At the DFT (r2SCAN) level, Pt2Pd3Si4 (space group #156) shows a volume of 16.1 Å³/atom.

According to DFT (r2SCAN), Pt7Si (space group #225) has a volume of 15.0 Å³/atom.

At the hybrid DFT (HSE06) level, AgAuSn (space group #216) shows a volume of 22.5 Å³/atom.

At the HSE06+D3 level, C4H12Br4FeP (space group F-43m) (+1% biaxial strain in the (001) plane) shows a volume of 15.9 Å³/atom.

At the DFT-PBEsol level, ScGaO3 (space group #194) shows a volume of 11.6 Å³/atom.

At the vdW-DF2 level, Al4Te4BrClI2 (space group #1) shows a volume of 38.8 Å³/atom.

At the DFT (r2SCAN) level, PdPb3P4 (space group I-42m) shows a volume of 26.7 Å³/atom.

According to PET-OMat-S (machine-learned potential), In2B2N3As (space group #44) has a volume of 13.7 Å³/atom.

At the r²SCAN+rVV10 level, KCaSbBr2Cl4 (space group #5) shows a volume of 32.1 Å³/atom.

At the SevenNet-0 (machine-learned potential) level, Y2CoMnCSi2 (space group #8) (-3% uniaxial strain along [001]) shows a volume of 15.7 Å³/atom.

At the HSE06+D3 level, CB4Cl6O (space group #160) (at 1.5 GPa) shows a volume of 19.9 Å³/atom. Measurements on CB4Cl6O (R3m) at ambient pressure find a volume of 22.69 Å³/atom (292 K, diffraction).

At the r²SCAN+D3(BJ) level, CdPbO2 (space group Pmm2) (at 8 GPa) shows a volume of 14.4 Å³/atom.